First-principles data

DFT (r2SCAN) run on hexagonal tantalum vanadium silicide Ta3V7Si6 in P-62m, No. 189 finished: cell volume per atom = 14 Å³/atom
DFT-PBEsol run on hexagonal titanium zinc antimonide Ti6ZnSb in P-6m2, No. 187 finished: calculated density = 5.99 g/cm³, formation energy ΔEcp relative to the most competing phases = 22 meV per atom, DOS at the Fermi level = 0.84 per eV per atom
r²SCAN+rVV10 run on orthorhombic calcium bismuth oxide Ca3Bi2O in Cmcm, No. 63, (021) surface plane finished: WF = 3.9 eV
r²SCAN+U, at 300 K with vibrations run on 3R-cuprous ferrite finished: finite-temperature volume V at 300 K (r²SCAN+U, vibrations included) = 11.57 Å³/atom; vs experiment: volume = 11.41 Å³/atom (diffraction)
the study of a defect (r²SCAN, against HSE06's band edges) run on tetragonal copper aluminum telluride in I-42d, No. 122, Cr_Al center finished: defect formation enthalpy at mid-gap EF under the growth conditions most favourable to the defect = 0.75 eV
r²SCANh run on trigonal Ca7 Cd1 O48 Te8 Ti8 in P312, No. 149 finished: cell volume per atom = 13 Å³/atom
DFT-PBEsol run on tetragonal scandium zirconium antimonide ScZr2Sb in P4_2/mmc, No. 131, (111) surface plane finished: γ_surf = 1.4 J/m^2
HSE06, as a correction to r²SCAN+rVV10 run on monoclinic BWO in C2/m, No. 12, (20-1) surface plane finished: ionization potential from the HSE06 hybrid functional = 7.37 eV, depth of the HSE06 conduction band minimum below the vacuum level = 4.14 eV